{"compound": "Pd₆YNaO₈", "space_group": "No. 200", "method": "hybrid DFT (HSE06)", "theoretical direct gap E_g^dir [eV]": 0.46}
{"compound": "AlZn₂CuTe₄", "space_group": "No. 121", "method": "hybrid DFT (HSE06)", "theoretical direct gap E_g^dir [eV]": 2.19}
{"compound": "bismuth oxysulphide (Bi₂O₂S)", "space_group": "No. 58", "method": "hybrid DFT (HSE06)", "theoretical direct gap E_g^dir [eV]": 1.94}
{"compound": "HfV3O9", "space_group": "Ama2", "method": "hybrid DFT (HSE06)", "theoretical direct gap E_g^dir [eV]": 2.48, "D_calc [g cm⁻³]": 3.17, "ΔE vs. competing phases [meV/atom]": 62}
{"compound": "MgS", "space_group": "F-43m", "method": "hybrid DFT (HSE06)", "theoretical direct gap E_g^dir [eV]": 4.57}
{"compound": "ilmenite-type magnesium metagermanate", "space_group": "No. 148", "method": "hybrid DFT (HSE06)", "theoretical direct gap E_g^dir [eV]": 6.08, "theoretical E_gap with SO coupling [eV]": 5.94, "observed": "MgGeO3 (Pbca): optical gap 5.68 eV (polycrystal, 295 K, diffuse reflectance)"}
{"compound": "tetragonal silicon(IV) sulfide", "space_group": "No. 122", "method": "hybrid DFT (HSE06)", "theoretical direct gap E_g^dir [eV]": 4.33}
{"compound": "Cu₂B₂TeSe₃", "space_group": "No. 5", "method": "hybrid DFT (HSE06)", "theoretical direct gap E_g^dir [eV]": 2.06, "D_calc [g cm⁻³]": 5.88, "ΔE vs. competing phases [meV/atom]": 69}
{"compound": "TiPN3", "space_group": "C2/c", "method": "hybrid DFT (HSE06)", "theoretical direct gap E_g^dir [eV]": 2.10}
{"compound": "Bi₂GeS₄", "space_group": "No. 166", "method": "hybrid DFT (HSE06)", "theoretical direct gap E_g^dir [eV]": 1.14, "theoretical E_gap with SO coupling [eV]": 0.66}
{"compound": "chalcopyrite SnMgAs₂", "method": "hybrid DFT (HSE06)", "theoretical direct gap E_g^dir [eV]": 1.24, "theoretical E_gap with SO coupling [eV]": 1.16}
{"compound": "GaAg₂BS₄", "space_group": "No. 82", "method": "hybrid DFT (HSE06)", "theoretical direct gap E_g^dir [eV]": 2.95}
{"compound": "Sr2Fe(CN)2", "space_group": "Ibam", "method": "hybrid DFT (HSE06)", "theoretical direct gap E_g^dir [eV]": 1.61, "theoretical E_gap with SO coupling [eV]": 1.46}
{"compound": "K2Ca3Si3O10", "space_group": "P-1", "method": "hybrid DFT (HSE06)", "theoretical direct gap E_g^dir [eV]": 5.98, "D_calc [g cm⁻³]": 2.96, "ΔE vs. competing phases [meV/atom]": -1}
{"compound": "CdI2-type hafnium(IV) sulfide", "method": "hybrid DFT (HSE06)", "theoretical direct gap E_g^dir [eV]": 2.74, "theoretical E_gap with SO coupling [eV]": 1.74, "observed": "band gap 2.06 eV (20 K, transmittance and thermoreflectance)"}
{"compound": "InAuTe₂", "space_group": "No. 121", "method": "r²SCAN+rVV10", "theoretical direct gap E_g^dir [eV]": 1.47}
{"compound": "Ag₂BaS₂", "space_group": "No. 164", "method": "hybrid DFT (HSE06)", "theoretical direct gap E_g^dir [eV]": 2.00, "theoretical E_gap with SO coupling [eV]": 1.98}
{"compound": "SnIn₂MgN₄", "space_group": "No. 121", "method": "hybrid DFT (HSE06)", "theoretical direct gap E_g^dir [eV]": 1.31}
{"compound": "Ba₃Te₄O₁₁", "space_group": "No. 2", "method": "hybrid DFT (HSE06)", "theoretical direct gap E_g^dir [eV]": 4.43}
{"compound": "ZnErCsTe₃", "space_group": "No. 63", "method": "HSE06+D3", "remark": "4f levels left out", "theoretical direct gap E_g^dir [eV]": 2.02, "theoretical E_gap with SO coupling [eV]": 1.72, "observed": "band gap 2.12 eV (approximate value)"}
{"compound": "ScAs₃Te₆", "space_group": "No. 11", "method": "hybrid DFT (HSE06)", "theoretical direct gap E_g^dir [eV]": 0.48}
{"compound": "Ba₂SrB₂O₆", "space_group": "No. 12", "method": "hybrid DFT (HSE06)", "theoretical direct gap E_g^dir [eV]": 5.33}
{"compound": "BaNaBO₃", "space_group": "No. 12", "method": "hybrid DFT (HSE06)", "theoretical direct gap E_g^dir [eV]": 5.62}
{"compound": "TiV3O9", "space_group": "C2/m", "method": "hybrid DFT (HSE06)", "theoretical direct gap E_g^dir [eV]": 1.81, "D_calc [g cm⁻³]": 3.68, "ΔE vs. competing phases [meV/atom]": 65}